| compound | space group | case | functional | energy above the Pourbaix hull at pH = 7 and E = 1.23 V [eV atom⁻¹] | fraction of non-O, non-H atoms dissolved or released as gas at pH 7 and 1.23 V [%] | V(O-containing solid products)/V(parent) at pH 7, E = 1.23 V |
|---|---|---|---|---|---|---|
| SnNb2O6 | C2/c | pH: 7 | a Pourbaix diagram (r2SCAN, with tabulated energies of ions and oxides) | 0.22 | 0.00 | 1.0 |